formula & symmetry & system & experiment & method & result \\
\hline
Mo1 O8 Ta2 V1 & Cm & - & - & r2SCAN & largest local spin magnetic moment μ$_{spin}$ 1.630 μ_B \\
CsNiCl3 & P63/mmc & - & ordered moment = 1 μB (hexagonal, for Ni, 1.6 K) & r2SCAN & largest local spin magnetic moment μ$_{spin}$ 1.577 μ_B \\
MgGd3Co8 & R3m & - & - & PBE+U & largest local spin magnetic moment μ$_{spin}$ 7.100 μ_B \\
kappa-Co$_{3}$AlC & - & lattice fixed to that of Co$_{3}$ZnC & - & PBEsol & largest local spin magnetic moment μ$_{spin}$ 0.000 μ_B \\
MgCoO2 & Pmmm & +1% biaxial strain in the (100) plane & - & LDA & largest local spin magnetic moment μ$_{spin}$ 2.226 μ_B; ΔE vs. the undeformed cell 1.830 meV/atom; average in-plane normal stress (+ tensile, − compressive) 3.897 GPa \\
Co6Pd14Bi7 & R-3 & - & - & PBE & largest local spin magnetic moment μ$_{spin}$ 1.730 μ_B \\
B2 Ba1 Mn2 O7 & P1 & - & - & r2SCAN & largest local spin magnetic moment μ$_{spin}$ 3.780 μ_B \\
Mn3BiO8 & R-3m & - & - & PBE & largest local spin magnetic moment μ$_{spin}$ 2.653 μ_B \\
Cr4 Ni3 O12 Y1 & Im-3 & - & - & PBE+U & largest local spin magnetic moment μ$_{spin}$ 2.810 μ_B \\
manganese dioxide & Fd-3m & - & MnO2 (P42/mnm): ordered moment = 2.34 μB (for Mn) & PBEsol & largest local spin magnetic moment μ$_{spin}$ 2.812 μ_B \\
Ba5 Eu1 Ge6 Si2 & Cmmm & - & - & PBE+U & largest local spin magnetic moment μ$_{spin}$ 6.750 μ_B \\
Co1 Nb1 O8 Sr4 & Cmmm & - & - & r2SCAN & largest local spin magnetic moment μ$_{spin}$ 0.000 μ_B \\